Q: What does DFT-PBEsol give for Ga3AlAs2Sb2 in Cm?
A: The a-axis length is 13.80 Å, the b lattice parameter is 4.171 Å, the unit-cell edge length c is 7.227 Å, the density ρ is 5.103 g/cm3, the average nearest-neighbor distance is 2.505 Å and the angle β between the conventional lattice vectors a and c is 100.0 °.

Task: estimate the GLLB-SC result for a two-dimensional (2D) nanosheet of In3AlGa2Se6 (+2.4% in-plane biaxial strain).
Answer: hole effective mass (harmonic mean over directions) 2.389 m0

As measured, PdBe (Pm-3m) has a volume of 11.13 Å³/atom (diffraction).
Task: estimate the PET-OMAD-S (machine-learned potential) result for B2 PdBe.
Answer: mean atomic volume 11.0 Å^3/atom

Q: What does rev-vdW-DF2 give for WMoTe4 in #187 (biaxially strained by +1% in the (0001) plane)?
A: The wavenumber of the lowest-lying optical phonon at the Brillouin zone centre (negative if imaginary) is 24.42 1/cm.